Computed values

Measurements on unstrained Te (P3221) find a volume of 33.77 Å³/atom (diffraction). trigonal tellurium (+1% biaxial strain in the (0001) plane) was studied in PET-MAD-S 1.6 (machine-learned potential), where its volume equals 37.0 Å³ per atom.
Within PBEsol, Al3MoTi4 (No. 8) (-1% biaxial strain in the (100) plane) is found to have a volume of 15.6 Å³ per atom.
Mo4S3Se4Te (No. 6) (+0.5% uniaxial strain along [010]) was studied in GFN1-xTB (tight binding) (remark: doubtful: it relaxed to a cell whose proportions differ from the given one's by over 8%), where its volume equals 19.2 Å³ per atom.
GaInY2Se6 (No. 187) (at 2 GPa) was studied in PBEsol, where its volume equals 26.1 Å³ per atom.